Calculated properties

DFT (PBE) predicts that BaIn2Te4 (#66) (compare: elements) has an equilibrium volume V0 (GGA-PBE) of 39.57 Å³/atom and a GGA-PBE formation energy E_form of -0.793 eV/atom.
DFT (PBE) predicts that ThRu3Si2 (#191) (compare: mixture) has an equilibrium volume V0 (GGA-PBE) of 16.57 Å³/atom and a GGA-PBE formation energy E_form of -0.730 eV/atom.
DFT (PBE) predicts that Ti3Ta2Ga2C4 (#166) (compare: mixture) has an equilibrium volume V0 (GGA-PBE) of 12.80 Å³/atom and a GGA-PBE formation energy E_form of -0.695 eV/atom.
DFT (PBE) gives CaAl2O4 (P21/m) (compare: structure) an equilibrium volume V0 (GGA-PBE) of 11.08 Å³/atom and a GGA-PBE formation energy E_form of -3.013 eV/atom. Measurements on CaAl2O4 (P21/c) find a volume of 12.73 Å³/atom (diffraction) and a formation enthalpy of -560 kcal/mol (298 K).
DFT (PBE) predicts that Sr3PO4N (Fmm2) (compare: mixture) has an equilibrium volume V0 (GGA-PBE) of 14.70 Å³/atom and a GGA-PBE formation energy E_form of -2.420 eV/atom.
DFT (PBE) predicts that magnesium peroxide (#205) (compare: mixture) has an equilibrium volume V0 (GGA-PBE) of 9.78 Å³/atom and a GGA-PBE formation energy E_form of -1.676 eV/atom. In experiments on it, the formation enthalpy is -148.9 kcal/mol (298 K).